Computed values

PBE run on orthorhombic Zr2HfSiO8 (Cmmm, No. 65) finished: mean electron mass = 0.78 m_e
PBEsol run on monoclinic Cd2WMoO8 (P2, No. 3), +2.4% uniaxial strain along [001], other dimensions held (remark: doubtful) finished: hole mass (harmonic mean over directions) = 1.713 m_e, energy relative to the unstrained cell = 3.799 meV/atom
r2SCAN run on orthorhombic CsFeAlF6 (Imma, No. 74) finished: calculated gap between filled and empty bands at the mesh's k-points, which can be wider than the band gap (0 if under 0.1 eV) = 1.39 eV
PBE run on ScAlN2 (P4/mmm) finished: lattice constant a = 3.058 Å, lattice constant c = 4.344 Å, density = 4.087 g/cm³, mean distance to the nearest neighbour = 2.162 Å
PBE run on trigonal Cd2SSe (P3m1, No. 156), -1.2% biaxial strain in the (0001) plane finished: calculated band gap = 0.65 eV
PBEsol run on hexagonal BeCe2As2Te (P-6m2, No. 187), at 6 GPa finished: volume = 27.4 Å³/atom
PBE run on orthorhombic Pb2HfTiO6 (Pmm2, No. 25) (remark: doubtful) finished: mean electron mass = 1.20 m_e
HSE06@PBE run on tetragonal tungsten(VI) oxide (WO3) (P-42_1m, No. 113), +1.5% uniaxial strain along [110], other dimensions held finished: calculated band gap = 3.03 eV; vs lab value: unstrained WO3 (phase not stated): band gap = 2.8 eV (orthorhombic)
GW (G0W0 from PBE) run on rutile titanium dioxide (P4_2/mnm, No. 136), -1% biaxial strain in the (001) plane finished: calculated smallest direct gap = 3.247 eV; vs lab value: unstrained TiO2 (rutile, P42/mnm): smallest direct gap = 3.2 eV
rev-vdW-DF2 run on triclinic MnSb2F12 (P-1, No. 2) finished: volume = 13.8 Å³/atom; vs lab value: volume = 14.37 Å³/atom (diffraction)
PET-OMat-S (machine-learned potential) run on trigonal Co3Ag2Cu (P3m1, No. 156) finished: energy of formation = 0.26 eV/atom
HSE06 run on trigonal Sc2AlN3 (P-3m1, No. 164), +1% uniaxial strain along [11-20] finished: calculated smallest direct gap = 2.467 eV
LDA+SOC run on WMoSe4 (P-6m2) finished: lowest optical phonon at the zone centre (negative if imaginary) = 26.78 cm⁻¹
GFN1-xTB (tight binding) run on Al2PAs (P-4m2) finished: volume = 21.4 Å³/atom
PBEsol run on B1 sodium bromide, +3% biaxial strain in the (001) plane finished: lowest optical phonon at the zone centre (negative if imaginary) = 102.8 cm⁻¹
r2SCAN run on trigonal TiSiC2 (P3m1, No. 156), +1% uniaxial strain along [0001] finished: calculated band gap = 1.25 eV